First-principles data

trigonal Mg₆S₃Te₂Se in P31m, +0.5% (0001) biaxial strain | DFT-PBE | calculated bandgap energy 1.97 eV
monoclinic LiNbO₂S in Cc | HSE06@PBE | calculated bandgap energy 1.86 eV
cubic CoCr₂O₄ in F4̄3m | DFT-PBEsol | calculated bandgap energy 0.18 eV [experimental value: CoCr2O4 (Fd-3m): band gap = 2.5 eV (single crystal, 10 K, optical conductivity onset from reflectivity)]
trigonal Lu₂Ge₂O₅ in P3̄m1 | DFT-PBEsol | calculated bandgap energy 0.67 eV
monoclinic NbW₃S₈ in Cm, uniaxial [010] strain of -1% | r²SCAN+D3(BJ) | calculated bandgap energy 0.00 eV
tetragonal NaBiF₂Br₂ in P4mm, (001) in-plane biaxial strain of +2%, no out-of-plane cell relaxation | DFT-r2SCAN | calculated bandgap energy 2.00 eV
rhombohedral Sb₂S₃ in R3̄m | PBE+D3(BJ)+SOC (remark: doubtful: the gap is so narrow that the bands may be crossed or inverted) | calculated bandgap energy 0.10 eV [experimental value: Sb2S3 (antimonite, Pnma): band gap = 1.7 eV]
hexagonal AlB₇N₈ in P6̄m2, at 6 GPa | HSE06@PBE | calculated bandgap energy 3.40 eV
alpha-SnSe in Pnma, +1.5% uniaxial strain along [100] | DFT-HSE06 (remark: doubtful: the k-points may have missed a band edge, or a crossing of bands) | calculated bandgap energy 0.95 eV [experimental value: unstrained SnSe (orthorhombic GeS type, Pnma): band gap = 0.9 eV]
rhombohedral RuCo₂Ni₂Si₁₀ in R3m, +2.4% (0001) biaxial strain | DFT-r2SCAN | calculated bandgap energy 0.00 eV
tetragonal Mn2Sb in P4/nmm, -2.4% biaxial strain in the (001) plane | DFT (LDA) | calculated bandgap energy 0.00 eV
ZnSiN2 in Pna21, on the lattice of ZnGeN2 | HSE06@PBE | calculated bandgap energy 3.68 eV
A-La₂O₃, (0001) in-plane biaxial strain of +2.25%, no out-of-plane cell relaxation | GW (G0W0@PBEsol) | calculated bandgap energy 5.24 eV [experimental value: unstrained La2O3 (P-3m1): band gap = 6.0 eV (approximate)]
cubic BaSrTi₂O₆ in Fm3̄m, uniaxial [001] strain of -0.8% | DFT-PBEsol | calculated bandgap energy 1.70 eV [experimental value: Ba0.5Sr0.5TiO3 (alloy, Pm-3m): optical gap = 3.05 eV (film, spin-coated at 5500 rpm on Si(100), annealed 850 C, reflectance Tauc plot)]
La8N4S3Se3 in Pm | PBE0@PBE | calculated bandgap energy 2.58 eV
ScGaAl2N4 in P3m1 | B3LYP | calculated bandgap energy 4.49 eV